HSE run on HgTl2SiSe4 (space group I-42m) finished: calculated minimum direct band gap = 1.32 eV
HSE run on Mg2BN2Br (space group C2/c) finished: calculated minimum direct band gap = 5.09 eV
HSE run on LiGaSiO4 (space group I212121) finished: calculated minimum direct band gap = 5.86 eV
HSEsol run on BiLiCs2 (space group Cmcm) finished: calculated minimum direct band gap = 1.11 eV, density = 4.56 g/cm³, formation energy with respect to competing phases = 2 meV/atom
HSE run on ScCa4SbSe4 (space group I4/m) finished: calculated minimum direct band gap = 1.75 eV
HSE run on molybdite (molybdic oxide) finished: calculated minimum direct band gap = 4.26 eV [experiment: MoO3 (orthorhombic alpha-MoO3, Pnma): smallest direct gap 3.2 eV (nanostructure, diffuse reflectance spectroscopy)]
HSE run on K2Ge4Se4S5 (space group P1) finished: calculated minimum direct band gap = 2.54 eV
GGA-PBE run on Na3ICl2 (space group Cmcm) finished: calculated minimum direct band gap = 3.94 eV
HSE run on disilver carbonate (space group Cmcm) finished: calculated minimum direct band gap = 2.69 eV
HSE run on Y2TlCsTe4 (space group R-3m) finished: calculated minimum direct band gap = 2.41 eV
HSE run on ZnMg4O5 (space group I4/m) finished: calculated minimum direct band gap = 5.72 eV
HSE run on SnHfBa2O6 (space group P4/mmm) finished: calculated minimum direct band gap = 4.32 eV, density = 7.76 g/cm³
HSE run on Cs2PoI6 (space group Fm-3m) finished: calculated minimum direct band gap = 2.48 eV
HSE run on MgKAs (space group P4/nmm) finished: calculated minimum direct band gap = 2.06 eV
HSE run on actinium oxychloride (space group P4/nmm) finished: calculated minimum direct band gap = 5.73 eV
HSE run on calcium hafnium oxide (space group R-3) finished: calculated minimum direct band gap = 6.75 eV, density = 6.54 g/cm³, formation energy with respect to competing phases = 18 meV/atom
HSE run on UScO4 (space group Ibam) finished: calculated minimum direct band gap = 3.11 eV
HSE run on ZnNa2H4 (space group Cmcm) finished: calculated minimum direct band gap = 4.51 eV
HSE run on potassium calcium bromide (space group Cmcm) finished: calculated minimum direct band gap = 5.79 eV
HSE run on Zn2MnAs2 (space group P-3m1) finished: calculated minimum direct band gap = 1.43 eV
HSE run on caesium tin bromide (space group P2_1/c) finished: calculated minimum direct band gap = 2.84 eV
r2SCAN+rVV10 run on Pb6LaO7Br (space group Cmcm) finished: calculated minimum direct band gap = 2.40 eV
HSE run on Si2O7B2 (space group P-3) finished: calculated minimum direct band gap = 7.83 eV
HSE run on RbNiAuS2 (space group C2/m) finished: calculated minimum direct band gap = 2.81 eV
HSE run on Ba3TeO4Cl2 (space group Amm2) finished: calculated minimum direct band gap = 5.00 eV
r²SCAN run on titanium orthosilicate (space group I-4) finished: calculated minimum direct band gap = 4.79 eV
HSE run on monoclinic arsenic(III) selenide finished: calculated minimum direct band gap = 2.24 eV [experiment: As2Se3 (phase not stated): smallest direct gap 2.0 eV (single crystal, 300 K, optical absorption)]
HSE run on K3CsF4 (space group I4_132) finished: calculated minimum direct band gap = 7.66 eV, density = 3.14 g/cm³, formation energy with respect to competing phases = 20 meV/atom
PBE0 run on ScAlO6H6 (space group R-3) finished: calculated minimum direct band gap = 8.10 eV, density = 2.66 g/cm³
r2SCAN+U run on UYBa2O6 (space group Fm-3m) finished: calculated minimum direct band gap = 2.87 eV
r²SCAN run on Th2Li2CAs2 (space group R-3m) finished: calculated minimum direct band gap = 0.26 eV
r2SCAN+rVV10 run on strontium perchlorate (space group Fddd) finished: calculated minimum direct band gap = 6.58 eV